{"formula": "Ag2As3CaGeSi6Y7", "sg": "R3m", "case": "pH: 1", "xc": "a Pourbaix diagram (r2SCAN, with tabulated energies of ions and oxides)", "Gibbs free energy relative to the stable Pourbaix phases at 0.7 V and pH 1 [eV/atom]": 5.24, "proportion of atoms other than O and H forming aqueous or gaseous species at 0.7 V and pH 1 [%]": 100, "PBR based on oxygen-containing solid products (pH 1, 0.7 V)": 0.0}